First-principles data

Task: estimate the r2SCAN+rVV10 result for NiSe (nickel monoselenide) (P4/nmm, No. 129).
Answer: largest atomic moment 0.73 μB, magnetisation 0.00 T, size of the spin polarisation at Fermi level 0.0 % and lead of parallel spins over the best other order -19.2 meV per magnetic atom

Q: What does DFT-r2SCAN give for PrMn2As3O12 (P3, No. 143) (remark: 4f moments left out; the magnetic order is undecided)?
A: The largest atomic moment is 4.14 μB, the magnetisation is 0.12 T and the lead of parallel spins over the best other order is -24 meV per magnetic atom.

Experimentally, LiFeO2 (tetragonal, I41/amd) has an ordered moment of 4.5 μB (for Fe, 77 K).
Q: What does DFT-PBE give for LiFeO2 (lithium iron dioxide) (P-4m2, No. 115)?
A: The largest atomic moment is 3.25 μB, the magnetisation is 0.00 T and the lead of parallel spins over the best other order is -589 meV per magnetic atom.

Q: What does DFT-PBE give for CeMg2Cd3Zn (Fmm2, No. 42)?
A: The largest atomic moment is 1.02 μB, the magnetisation is 0.00 T, the size of the spin polarisation at Fermi level is 0.0 % and the lead of parallel spins over the best other order is -3 meV per magnetic atom.

Q: What does DFT-r2SCAN give for Sr2RuH5 (P4/mmm)?
A: The largest atomic moment is 0.05 μB, the magnetisation is 0.05 T, the size of the spin polarisation at Fermi level is 47 % and the lead of parallel spins over the best other order is 21 meV per magnetic atom.

Experiment gives MnSb2O6 (P-31m) a saturation moment per atom of 0.5444 μB (powder, in a saturating field, 2.4 K, pulsed-field magnetisation up to 25 T). Experiment gives MnSb2O6 (P321) an ordered moment of 4.12 μB (for Mn, 6 K, neutron powder diffraction).
Task: estimate the r2SCAN+U+rVV10 result for MnSb2O6 (P-31m).
Answer: largest atomic moment 4.34 μB, magnetisation 0.00 T and lead of parallel spins over the best other order -4 meV per magnetic atom

Q: What does DFT-r2SCAN give for Na3YbF6 (P2_1/c, No. 14)?
A: The largest atomic moment is 0.96 μB, the magnetisation is 0.08 T and the lead of parallel spins over the best other order is 0.0 meV per magnetic atom.

Task: estimate the r2SCAN+U+rVV10 result for Cs2MnI4 (I-42m) (remark: the magnetic order is undecided).
Answer: largest atomic moment 4.54 μB, magnetisation 0.18 T and lead of parallel spins over the best other order 0.0 meV per magnetic atom

Q: What does r2SCAN+rVV10 give for TlPdBr3 (Pmma, No. 51)?
A: The largest atomic moment is 0.86 μB, the magnetisation is 0.00 T and the lead of parallel spins over the best other order is -88.4 meV per magnetic atom.

Task: estimate the DFT-r2SCAN result for BaOs2O6 (P-31m, No. 162).
Answer: largest atomic moment 1.16 μB, magnetisation 0.00 T and lead of parallel spins over the best other order -281 meV per magnetic atom

Q: What does DFT-PBE give for RbVF3 (P63/mmc)?
A: The largest atomic moment is 2.00 μB, the magnetisation is 0.00 T and the lead of parallel spins over the best other order is -229.7 meV per magnetic atom.

Q: What does DFT-r2SCAN give for Mn2Ir4CuGa (R-3m)?
A: The largest atomic moment is 3.50 μB, the magnetisation is 0.00 T, the size of the spin polarisation at Fermi level is 0.0 % and the lead of parallel spins over the best other order is -103.8 meV per magnetic atom.

Q: What does DFT-r2SCAN give for RbNiMn2O6 (Cm, No. 8)?
A: The largest atomic moment is 2.47 μB, the magnetisation is 0.00 T and the lead of parallel spins over the best other order is -16.8 meV per magnetic atom.

Q: What does DFT-r2SCAN give for Mn6SiBC2 (Pmma, No. 51)?
A: The largest atomic moment is 2.71 μB, the magnetisation is 1.67 T, the size of the spin polarisation at Fermi level is 30 % and the lead of parallel spins over the best other order is 57 meV per magnetic atom.

Q: What does r2SCAN+U give for Mn2GeO4 (Fd-3m)?
A: The largest atomic moment is 4.22 μB, the magnetisation is 0.00 T and the lead of parallel spins over the best other order is -56 meV per magnetic atom.

Task: estimate the r2SCAN+U+rVV10 result for CoOF (cobalt(III) oxyfluoride) (Pmmn, No. 59).
Answer: largest atomic moment 2.94 μB, magnetisation 0.00 T and lead of parallel spins over the best other order -213.4 meV per magnetic atom